Computed values

1. pyrochlore Pb2Ta2O7 [Fd-3m], at 12 GPa: DFT (PBE) V/N 13 Å3/atom
2. Hf$_{2}$CSi [#25]: DFT (PBE) V/N 16 Å3/atom
3. MnAs [#62], (001) in-plane biaxial strain of -1.5%: DFT (PBEsol) V/N 13 Å3/atom
4. AlN [Fm-3m], at 6 GPa: PW91 V/N 8 Å3/atom; vs observed: AlN (P63mc) at ambient pressure: volume = 10.43 Å³/atom (diffraction)
5. HfZr$_{5}$N$_{6}$ [#187]: MACE-MPA-0 (machine-learned potential) V/N 12 Å3/atom
6. Fe$_{3}$Co$_{3}$Mg$_{2}$C$_{2}$ [#99]: SevenNet-0 (machine-learned potential) V/N 11 Å3/atom
7. MgGeO$_{2}$ [#8]: rev-vdW-DF2 V/N 12 Å3/atom
8. ordered MgS$_{0.8}$Se$_{0.2}$ [#160]: DFT (PBEsol) V/N 23 Å3/atom
9. InAlPAs [#25]: DFT (PBEsol) V/N 24 Å3/atom
10. Ni$_{7}$Al$_{2}$Si$_{2}$ [#187]: MACE-MPA-0 (machine-learned potential) V/N 12 Å3/atom
11. Mg$_{3}$Co$_{2}$Ga$_{7}$ [#15]: DFT (PBE) V/N 17 Å3/atom
12. BaFe$_{2}$B$_{2}$O$_{6}$ [#140]: PBE+U V/N 15 Å3/atom
13. ordered Sn$_{0.5}$Ge$_{0.5}$O [#36], under 4 GPa: rev-vdW-DF2 V/N 15 Å3/atom
14. Ta2WCN2 [Amm2], -3% uniaxial strain along [010]: PET-OMAD-S (machine-learned potential) V/N 11 Å3/atom
15. NiRuAl$_{2}$ [#123]: PW91 V/N 13 Å3/atom
16. 413 MAX phase Ti$_{4}$AlN$_{3}$: DFT-LDA V/N 11 Å3/atom; vs observed: volume = 11.33 Å³/atom (diffraction)
17. ordered Ge$_{0.5}$Si$_{0.5}$O$_{2}$ [#109], +1.5% uniaxial strain parallel to [001]: PET-OMat-S (machine-learned potential) V/N 9 Å3/atom
18. sidorenkite (Na$_{3}$MnCPO$_{7}$), +1% uniaxial strain parallel to [001]: MACE-MPA-0 (machine-learned potential) V/N 13 Å3/atom; vs observed: unstrained Na3MnCPO7 (P21/m): volume = 12.04 Å³/atom (diffraction)
19. NbTaSTe$_{3}$ [#156]: vdW-DF-cx V/N 25 Å3/atom
20. Bi$_{2}$IrCoO$_{6}$ [#99]: DFT (PBE) V/N 13 Å3/atom
21. ordered Ge$_{2.5}$Si$_{0.5}$N$_{4}$ [#166], -3.6% uniaxial strain parallel to [1$\bar{1}$00]: PET-OMAD-S+D3(BJ) (machine-learned potential) V/N 9 Å3/atom
22. Tc$_{2}$Al [#139], -2.25% uniaxial strain parallel to [001]: optB88-vdW V/N 14 Å3/atom
23. ordered CdSe$_{0.75}$S$_{0.25}$ [#215]: Stillinger-Weber (force field) V/N 27 Å3/atom
24. graphite (C) [P63/mmc]: r²SCAN+rVV10 V/N 9 Å3/atom; vs observed: volume = 8.82 Å³/atom (diffraction)
25. cubic BAs [#216]: SCAN V/N 14 Å3/atom; vs observed: volume = 13.63 Å³/atom (diffraction)
26. GaP [#166], (0001) in-plane biaxial strain of -0.75%: DFT-LDA V/N 20 Å3/atom; vs observed: unstrained GaP (F-43m): volume = 20.24 Å³/atom (diffraction)
27. GaN, (0001) in-plane biaxial strain of +3%: MACE-MPA-0 (machine-learned potential) V/N 12 Å3/atom; vs observed: unstrained GaN (P63mc): volume = 11.52 Å³/atom (diffraction)
28. CrFe2Al [Fm-3m]: DFT (PBEsol) V/N 11 Å3/atom
29. ordered W$_{0.5}$Mo$_{0.5}$O$_{3}$ [#38], (001) in-plane biaxial strain of -2%: r2SCAN meta-GGA V/N 14 Å3/atom
30. MgCdS2 [P3m1], at 8 GPa: WC V/N 21 Å3/atom
31. MgIn2Se4 [R-3m]: DFT-LDA V/N 26 Å3/atom
32. CaBiI [Fmmm], at 6 GPa: MACE-MPA-0 (machine-learned potential) (remark: doubtful: it relaxed to a cell whose proportions differ from the given one's by over 8%) V/N 30 Å3/atom